First-principles data

Compound, Space group, System, Functional, Remark, Result, experiment
TiSiC2, P3m1, +1.5% (0001) biaxial strain, PBEsol, -, electron band mass 0.26 m_0, -
Mg5S3Se2, Cm, -, PBEsol, -, calculated minimum direct band gap 2.748 eV, -
2H-barium manganite, P63/mmc, -, PBEsol, -, ρ 5.984 g/cm3; mean nearest-neighbour distance 2.084 Å; cell parameter a 5.635 Å; c 4.848 Å; minimum nearest-neighbour distance for Mn 1.900 Å, "a = 5.7, c = 4.816 Å (295 K, powder X-ray diffraction); BaMnO3 (β, hexagonal, P63/mmc): density 6.11 g/cm³ (X-ray density)"
lead chloride, -, "2D sheet, uniaxially strained by +1% along a shortest lattice vector", HSE06, -, ionization potential (IP) 7.90 eV, -
CdZnSnO4, Pmma, "+1.6% equibiaxial strain in (001), other strain components zero", SevenNet-0 (machine-learned potential), -, elastic strain energy 6.125 meV per atom; average of the two in-plane principal stresses (tension taken as positive) 4.425 GPa, -
GeCrTe3, -, "sheet, +3.6% biaxial strain in its plane", PBE, -, net magnetization 0.60 μB/atom, -
B11 TiAg, P4/nmm, +1.5% axial strain along [100] at fixed cross-section, PBEsol, -, density of states N(E) averaged over approximately E_F ± 0.2 eV 0.453 states/eV per atom; mean Fermi speed 4.079 10⁵ m/s; elastic strain energy 2.091 meV per atom; applied uniaxial stress (σ > 0 for tension) 3.075 GPa, -
Y3ScO6, R3, -, PBEsol, doubtful: it includes the strain energy of another functional's geometry, formation energy per atom -3.63 eV/atom, -